First-principles data

Compound & Space group & Case & Functional & Average volume per atom [Å^3/atom] & lab value \\
\hline
NaBaSn2 & Amm2 & - & r2SCAN+rVV10 & 36 & - \\
AcAsO & P222$_1$, #17 & - & r²SCAN & 25 & - \\
Mo2TeSe3 & P3m1 & - & r2SCAN+rVV10 & 22 & - \\
BaAg$_2$MnV$_2$O$_8$ & P$\bar{3}$, #147 & - & r2SCAN+U & 14 & volume = 13.95 Å³/atom (diffraction) \\
Mg$_2$TeSe & R3m, #160 & - & HSE06 & 30 & - \\
Y3InSe6 & Cmc21 & - & r2SCAN+rVV10 & 27 & - \\
Ag$_2$GaBSe$_4$ & P1, #1 & no spin & r2SCAN+rVV10 & 21 & - \\
Zr$_6$Co$_{23}$ & Fm$\bar{3}$m, #225 & - & r²SCAN & 13 & volume = 13.17 Å³/atom (diffraction) \\
CaGd2Te4 & P2/m & - & r2SCAN+rVV10 & 35 & - \\
ThGe$_2$ & Cmcm, #63 & no spin & r²SCAN & 24 & - \\
Li$_2$MgTiO$_4$ & C2, #5 & - & r²SCAN & 9 & - \\
MnFe$_2$Co$_3$ & P4/mmm, #123 & - & r²SCAN & 12 & - \\
MnAl4 & I4/m & - & r²SCAN & 15 & - \\
ScMoO$_4$ & Pbcn, #60 & - & r2SCAN0 & 11 & - \\
Al$_6$C$_3$N$_2$ & R$\bar{3}$m, #166 & - & r2SCAN+rVV10 & 11 & volume = 11.08 Å³/atom (diffraction) \\
RbSm$_2$CuSe$_4$ & Cmcm, #63 & - & HSE06 & 28 & volume = 27.01 Å³/atom (diffraction) \\
Ba$_2$BiNbO$_6$ & R$\bar{3}$, #148 & - & HSE06+D3 & 15 & - \\
Ba4TiSn3Si12O36 & P312 & - & r²SCAN & 14 & - \\
GeCl & R$\bar{3}$m, #166 & - & HSE06 & 31 & - \\
Ca$_2$Sn$_3$O$_8$ & C2/m, #12 & no spin & r2SCAN+rVV10 & 14 & - \\
LaNi$_2$AsN & Cmcm, #63 & - & r²SCAN & 15 & - \\
Sr$_2$MnHfO$_6$ & I4/m, #87 & - & r2SCAN+U & 12 & - \\
BeCdGe2P4 & I-4 & - & HSE06 & 20 & - \\
tetragonal CaTiO$_3$ & - & - & HSE06 & 11 & volume = 11.76 Å³/atom (298 K, diffraction) \\
Sb$_4$As$_2$Se$_3$ & C2/m, #12 & - & r2SCAN+rVV10 & 28 & - \\
Sc$_2$SbTe & R$\bar{3}$m, #166 & - & r²SCAN & 26 & - \\
MgZn$_4$Te$_5$ & I$\bar{4}$, #82 & - & r2SCAN+rVV10 & 29 & - \\
Sc3Se3S & I4132 & - & r²SCAN & 22 & - \\
monoclinic Tl3PrS3 & P21/m & - & HSE06 & 33 & - \\
D022 TiAl$_3$ & - & - & r²SCAN & 16 & - \\
Mn$_3$As & Cmcm, #63 & - & r²SCAN & 14 & - \\
CaLaFeSbO$_6$ & P1, #1 & - & r2SCAN+U & 13 & - \\